Zr4Ta4Si3Ge in I4mm by r²SCAN -> ΔHf -0.75 eV/atom
Zr2WTa3 in R-3m by rev-vdW-DF2 -> theoretical E_gap 0.00 eV
L12 Cu3Al in Pm-3m by HSE06 -> D(E) averaged from about 0.4 eV below to about 0.4 eV above EF 0.247 states/eV per atom
Hg2Be3S5 in R3m by HSEsol -> theoretical smallest valence-to-conduction band gap at the same k-point 1.893 eV, directionally averaged hole effective mass (harmonic mean) 0.646 m_e
SrAl2O4 in P2_1 by r²SCAN -> lattice constant a 5.164 Å, unit-cell parameter b 8.809 Å, unit cell dimension c 8.445 Å, ρ 3.561 g/cm3, mean nearest-neighbour distance 1.860 Å, β (conventional cell) 93.50 ° [experimental value: a = 8.444, b = 8.822, c = 5.16 Å (298 K, powder diffraction, on the paper's own axes)]
LiAlO2 in R-3m by r²SCAN -> mean atomic volume 9.7 Å3/atom [experimental value: LiAlO2 (P41212): volume = 10.43 Å³/atom (345 K, diffraction)]
Ti2AgNiAl2 in P-6m2 by OFR2 -> theoretical E_gap 0.00 eV
Ga4BSb5 in Imm2 by r²SCAN -> ΔHf -0.05 eV/atom
W4GeSi7 in Pmm2 by PBEsol -> mean atomic volume 13.5 Å3/atom
SrNiRuGe2 in I-4m2, +1.5% biaxial strain in the (001) plane by MACE-MPA-0 (machine-learned potential) -> lowest ω_opt(Γ) (< 0 if imaginary) 105.0 cm-1
BiGaO2S in P4mm by PBEsol -> C13 62.33 GPa, C33 135.8 GPa, C44 30.76 GPa, ν_VRH 0.317, polycrystalline longitudinal sound velocity 4.816 km/s, S-wave velocity of the polycrystalline material 2.494 km/s
PbCaS2 in R-3m by r2SCAN+rVV10+SOC -> ΔHf -1.55 eV/atom